Task: estimate the MACE-MPA-0 (machine-learned potential) result for HoAgSe2 (I41/amd).
Answer: volume per atom 25 Å³ per atom

Q: What does PET-MAD-S 1.6 (machine-learned potential) give for B2NP (R3m) (under biaxial strain of -2% in the (0001) plane) (remark: without LO-TO splitting)?
A: The maximum zone-center phonon frequency (no LO-TO splitting) is 1012 cm⁻¹.

Q: What does GGA-PBE give for zinc-blende BAs?
A: The bulk modulus B is 132 GPa.
In the lab, BAs (F-43m) shows a bulk modulus of 148 GPa (zinc blende).

Task: estimate the r2SCAN+D3(BJ) result for rhombohedral Bi2Te3.
Answer: density 7.604 g/cc, average nearest-neighbour interatomic distance 3.099 Å, unit-cell parameter a 4.395 Å, cell parameter along the c axis 31.37 Å and mean distance between the bismuth site and the 6 closest atoms 3.158 Å
Measurements on Bi2Te3 (R-3m) find a density of 7.8587 g/cm³ and a = 4.383, c = 30.487 Å (293 K, maximum-melting composition, slightly Bi-rich).

Task: estimate the MACE-MPA-0 (machine-learned potential) result for ordered In0.5Al0.5P0.5As0.5 (R3m).
Answer: lowest ω_opt(Γ) (< 0 if imaginary) 79.06 cm⁻¹

Q: What does GGA-PBE give for the tin germanide SnGe5 (C2/m)?
A: The shortest Sn nearest-neighbour distance is 2.645 Å and the d_max from Sn to its first coordination shell is 2.681 Å.

Q: What does GW (G0W0@PBEsol) give for SiGe (Cm)?
A: The calculated band-gap energy is 0.9 eV.
Experimentally, Si0.5Ge0.5 (alloy, amorphous) has an optical gap of 1.43 eV (film, hydrogenated a-Si,Ge:H, about 50 at.% Ge, magnetron sputtered, Tauc plot).

Task: estimate the GGA-PBEsol result for HfNb3O8 (Pmmm).
Answer: density 6.797 g/cc, average nearest-neighbour interatomic distance 2.028 Å, unit-cell parameter a 3.007 Å, lattice parameter b 6.862 Å, cell parameter along the c axis 6.930 Å and mean distance between the niobium site and the 6 closest atoms 2.052 Å

Task: estimate the GGA-PBEsol result for elpasolite Cs2NaLaCl6 (remark: without LO-TO splitting).
Answer: maximum zone-center phonon frequency (no LO-TO splitting) 278 cm⁻¹

Task: estimate the GGA-PBEsol result for PdFe intermetallic (P-6m2).
Answer: speed of sound (longitudinal, polycrystalline) 5.344 km s⁻¹, S-wave velocity of the polycrystalline material 2.689 km s⁻¹ and Debye temperature from elastic constants 379.6 K

Task: estimate the r2SCAN+rVV10 result for CrI3 (R-3).
Answer: volume per atom 34 Å³ per atom

Q: What does optB86b-vdW give for TiNiTl intermetallic (P-62m)?
A: The electronic DOS in a window of about ±0.2 eV centered on the Fermi energy is 0.677 states/eV per atom, the spin polarization P close to the Fermi level is 30.02 % and the maximum local spin moment is 0.282 μB.